{"compound": "monoclinic Hg7O6F2", "space_group": "C2, no. 5", "method": "r²SCAN+rVV10", "lattice energy [kJ/mol]": 626.3, "lattice energy without dispersion correction [kJ/mol]": 423.7}
{"compound": "Rb2AuAlAs2", "space_group": "P42/m", "method": "HSE06", "calculated band gap [eV]": 1.99}
{"compound": "orthorhombic TcRhSi2", "space_group": "Pmn21, no. 31", "method": "r2SCAN", "net magnetization [Bohr magnetons per atom]": 0.00}
{"compound": "trigonal CsCuCl3", "space_group": "P-3, no. 147", "method": "r²SCAN+rVV10", "calculated band gap [eV]": 1.01, "experimental value": "CsCuCl3 (perovskite): optical gap 2.2 eV (film, direct, UV-Vis Tauc plot)"}
{"compound": "tetragonal Ti5AlSb2", "space_group": "I4/mcm, no. 140", "method": "r2SCAN", "average volume per atom [Å³/atom]": 17.8}
{"compound": "GdAg2", "space_group": "Imma", "method": "r²SCAN+rVV10", "incompressibility [GPa]": 77}
{"compound": "monoclinic ZnTiB2O6", "space_group": "C2/c, no. 15", "method": "r2SCAN", "average volume per atom [Å³/atom]": 8.8}
{"compound": "tetragonal CsCrAs", "space_group": "P4/nmm, no. 129", "method": "r2SCAN", "average volume per atom [Å³/atom]": 39.2}
{"compound": "cubic ZrRu3B", "space_group": "Pm-3m, no. 221", "method": "r2SCAN", "average volume per atom [Å³/atom]": 13.8}
{"compound": "TlAl2SbO6", "space_group": "C2/m", "method": "HSE06", "calculated band gap [eV]": 4.70}
{"compound": "hexagonal LiCrO2", "space_group": "P63mc, no. 186", "method": "r²SCAN+rVV10", "average volume per atom [Å³/atom]": 8.7, "experimental value": "LiCrO2 (R-3m): volume 8.76 Å³/atom (diffraction)"}
{"compound": "orthorhombic Sb2O3", "space_group": "Pccn, no. 56", "system": "non-spin-polarized", "method": "r²SCAN+rVV10", "formation energy per atom [eV per atom]": -1.45, "experimental value": "Sb2O3 (orthorhombic, Pccn): formation enthalpy -705 kJ/mol, or -1.4614 eV/atom (298 K)"}
{"compound": "LaRuSi3", "space_group": "I4mm", "method": "rev-vdW-DF2", "net magnetization [Bohr magnetons per atom]": 0.00}
{"compound": "tetragonal CrSnOsO6", "space_group": "P42nm, no. 102", "method": "r²SCAN+U", "net magnetization [Bohr magnetons per atom]": 0.00}
{"compound": "hexagonal KAs4O6F", "space_group": "P6mm, no. 183", "method": "r²SCAN+rVV10", "density ρ [g/cm³]": 3.58, "E_compound − E_competing phases [meV/atom]": 68, "E_coh per atom [eV per atom]": 4.10}
{"compound": "monoclinic MnAsO4·H2O", "space_group": "C2/c, no. 15", "method": "r²SCAN+U", "current spin polarization along the optimal direction [%]": 0.0, "largest altermagnetic band splitting [eV]": 0.00, "mean altermagnetic band splitting [eV]": 0.000, "stabilization energy of the best altermagnetic state over the best non-altermagnetic state [meV per magnetic atom]": -2.4}
{"compound": "YSi", "space_group": "Fm-3m", "method": "PBE", "formation energy per atom [eV per atom]": -0.48, "experimental value": "YSi (Cmcm): formation enthalpy -135 kJ/mol (298 K)"}
{"compound": "monoclinic Mg(HF)2(BF4)2", "space_group": "P21/c, no. 14", "method": "r²SCAN+rVV10", "formation energy per atom [eV per atom]": -2.86}
{"compound": "triclinic SbICl2", "space_group": "P-1, no. 2", "method": "r²SCAN+rVV10", "formation energy per atom [eV per atom]": -0.82}
{"compound": "tetragonal BiOBr", "method": "PBE", "average volume per atom [Å³/atom]": 24.6, "experimental value": "volume 20.64 Å³/atom (diffraction)"}
{"compound": "rhombohedral Bi2Ge3Te6", "space_group": "R-3m, no. 166", "system": "compare: mixture", "method": "RPBE", "electronic band gap from the Hammer–Hansen–Nørskov (RPBE) functional [eV]": 0.88, "experimental value": "band gap 0.24 eV (0 K, intrinsic conductivity against temperature)"}
{"compound": "orthorhombic NaLiSe", "space_group": "Pnma, no. 62", "method": "r2SCAN", "density ρ [g/cm³]": 3.09, "E_compound − E_competing phases [meV/atom]": -11, "E_coh per atom [eV per atom]": 3.09}
{"compound": "monoclinic NaSbSe2", "space_group": "Cc, no. 9", "method": "r²SCAN+rVV10", "density ρ [g/cm³]": 4.62, "E_compound − E_competing phases [meV/atom]": 16, "E_coh per atom [eV per atom]": 3.07, "experimental value": "NaSbSe2 (β, NaCl type, high-temperature modification, Fm-3m): density 4.73 g/cm³ (X-ray density)"}
{"compound": "hexagonal ThCuSn", "space_group": "P63/mmc, no. 194", "method": "r2SCAN", "remark": "the magnetic order is undecided", "net magnetization [Bohr magnetons per atom]": 0.13}